r2SCAN+D3 predicts that rock-salt YS (space group Fm-3m) has an elastic constant C33 of 256 GPa, an elastic constant C44 of 26.8 GPa and an elastic constant C66 of 26.8 GPa. In experiments on it, the C44 is 30 GPa.

revTPSS gives alpha-NbO2 (space group I41/a, #88) an elastic constant C33 of 377 GPa, an elastic constant C44 of 82.4 GPa and an elastic constant C66 of 48.3 GPa. In the lab, it shows a C33 of 388 GPa (low-temperature phase (distorted rutile), single crystal, low temperature), a C44 of 94 GPa (low-temperature phase (distorted rutile), single crystal, low temperature) and a C66 of 57 GPa (low-temperature phase (distorted rutile), at low temperature).

r2SCAN+D3 predicts that Re2P (rhenium phosphide) (space group Pnma, #62) has an elastic constant C33 of 543 GPa, an elastic constant C44 of 232 GPa and an elastic constant C66 of 194 GPa.

HSEsol predicts that rocksalt BaS has an elastic constant C33 of 106 GPa, an elastic constant C44 of 19.5 GPa and an elastic constant C66 of 19.5 GPa.

revPBE+D3 gives hexagonal VB2 an elastic constant C33 of 534 GPa, an elastic constant C44 of 270 GPa and an elastic constant C66 of 314 GPa.

vdW-DF2 gives alpha-Al2O3 an elastic constant C33 of 443 GPa, an elastic constant C44 of 118 GPa and an elastic constant C66 of 147 GPa. As measured, Al2O3 (R-3c) has a C33 of 500.9 GPa (sapphire, single crystal), a C44 of 147 GPa (trigonal, single crystal, 298 K, adiabatic) and a C66 of 167 GPa (trigonal, single crystal).

LAK gives Mn3Al2Si3O12 (space group Ia-3d) an elastic constant C33 of 308 GPa, an elastic constant C44 of 94.4 GPa and an elastic constant C66 of 94.4 GPa. Measurements on it find a C44 of 95 GPa (295 K, Brillouin scattering).

r2SCAN meta-GGA predicts that CrNaSi2O6 (space group C2/c, #15) has an elastic constant C33 of 305 GPa, an elastic constant C44 of 75.3 GPa and an elastic constant C66 of 103 GPa.

HSE06+D3 predicts that hcp Re has an elastic constant C33 of 817 GPa, an elastic constant C44 of 173 GPa and an elastic constant C66 of 223 GPa. In experiments on it, the C33 is 682.7 GPa (single crystal, 298 K), the C44 is 161 GPa (single crystal) and the C66 is 171.4 GPa (hexagonal, single crystal, 298 K).

r2SCAN+rVV10 predicts that B1 HfN has an elastic constant C33 of 630 GPa, an elastic constant C44 of 126 GPa and an elastic constant C66 of 126 GPa. Measurements on HfN (Fm-3m) find a C44 of 150 GPa (rock salt).

optB86b-vdW predicts that B6O (space group R-3m) has an elastic constant C33 of 458 GPa, an elastic constant C44 of 175 GPa and an elastic constant C66 of 228 GPa.

RPBE gives η-carbide-type Ni2Ti4O an elastic constant C33 of 256 GPa, an elastic constant C44 of 68.5 GPa and an elastic constant C66 of 68.5 GPa.

GGA-PBE predicts that Ni2YB2C (space group I4/mmm, #139) has an elastic constant C33 of 270 GPa, an elastic constant C44 of 61.4 GPa and an elastic constant C66 of 127 GPa. As measured, it has a C33 of 256.1 GPa (77 K, ultrasonic phase method), a C44 of 64.4 GPa (single crystal, 300 K, resonant ultrasound spectroscopy) and a C66 of 142 GPa (single crystal, 300 K, resonant ultrasound spectroscopy).

AM05 gives rhombohedral Sb (space group R-3m) an elastic constant C33 of 46.6 GPa, an elastic constant C44 of 38.7 GPa and an elastic constant C66 of 38.6 GPa. Experimentally, it has a C33 of 42.7 GPa (single crystal, 293 K, ultrasonic), a C44 of 39.5 GPa (α-As type) and a C66 of 34.2 GPa (single crystal, ultrasonic pulse echo).

r2SCAN meta-GGA predicts that half-Heusler BiPdGd has an elastic constant C33 of 138 GPa, an elastic constant C44 of 40.7 GPa and an elastic constant C66 of 40.7 GPa.

revPBE+D3 gives half-Heusler ZrCoSb (space group F-43m) an elastic constant C33 of 304 GPa, an elastic constant C44 of 76.9 GPa and an elastic constant C66 of 76.9 GPa.